MS2 run on Ba2B10O17 (P-1) (remark: it relaxed far from the starting structure) finished: lattice constant a = 6.714 Å, b = 9.978 Å, cell length c = 10.153 Å, α = 75.41 deg, lattice parameter β = 82.61 deg, lattice angle γ = 72.84 deg
PBE0 run on zinc arsenide ZnAs2 (P21/c, no. 14), geometry: r2SCAN finished: theoretical Eg (direct) = 1.52 eV [experimental value: band gap 0.92 eV]
r2SCAN0 run on strontium bismuth niobium oxide SrBi2Nb2O9 (Cmc21, no. 36) finished: E_f = -2.5 eV/atom
r2SCAN0 run on hexagonal GaS finished: compression modulus = 26 GPa [experimental value: bulk modulus 37 GPa]
DFT-r2SCAN run on inverse spinel NiFe2O4 (Imma) (remark: without LO-TO splitting) finished: highest Γ-point phonon frequency = 674 cm-1 [experimental value: NiFe2O4 (spinel, Fd-3m): highest zone-centre phonon 700 cm⁻¹ (powder, Raman)]
DFT-PBE run on calcium gallium oxide CaGa2O4 (Pna21, no. 33) finished: low-frequency dielectric constant = 12 [experimental value: CaGa2O4 (phase not stated): static permittivity 10.6 (ceramic, at microwave frequency, sintered at 1275 C)]
DFT-HSE06 run on chalcopyrite AgInS2 (I-42d, no. 122) finished: theoretical energy band gap = 1.5 eV [experimental value: band gap 1.9 eV (chalcopyrite, 298 K, low-temperature form)]
revPBE run on cerussite (PbCO3) finished: lattice constant a = 6.515 Å, b = 5.295 Å, cell length c = 8.597 Å [experimental value: a = 5.182, b = 8.495, c = 6.144 Å (aragonite type, single crystal, 300 K, Pmcn setting, single-crystal XRD, on the paper's own axes)]
r2SCAN0 run on KFeO2 (Pbca) finished: theoretical energy band gap = 6.1 eV
r2SCAN+D4 run on cubic CsPbCl3 (Pm-3m) finished: mean atomic volume = 36 Å3/atom [experimental value: volume 35.22 Å³/atom (diffraction)]
r2SCAN+rVV10, corrected for spin-orbit coupling run on BaHgSe2 (Pmc21) finished: E_f = -1.4 eV/atom
OFR2 run on cubic TiC finished: C33 = 536 GPa, C44 = 179 GPa, C66 = 179 GPa [experimental value: C44 180.9 GPa (single crystal, 298 K)]
B3LYP run on Cr2(SO4)3 (R-3) finished: mean atomic volume = 13 Å3/atom [experimental value: volume 12.30 Å³/atom (diffraction)]
r2SCANh run on 1T-PtS2 (P-3m1, no. 164) finished: E_f = -0.5 eV/atom [experimental value: formation enthalpy -26 kcal/mol (298 K)]
vdW-DF2 run on α-Cr2O3 finished: aggregate shear modulus = 100 GPa, orientation-averaged Young's modulus = 257 GPa, isotropic Poisson's ratio = 0.279, C11 = 307 GPa, C12 = 119 GPa, C13 = 147 GPa [experimental value: shear modulus 130 GPa (α-alumina structure, polycrystal, 300 K), Young's modulus 276 GPa (possibly elevated), Poisson's ratio 0.266 (isotropic average of measured elastic constants), C11 374 GPa (single crystal), C12 148 GPa (single crystal), C13 175 GPa (eskolaite, 298 K)]
HSE06+D3 run on Ti2CS (P63/mmc) finished: mean atomic volume = 12 Å3/atom [experimental value: volume 12.49 Å³/atom (diffraction)]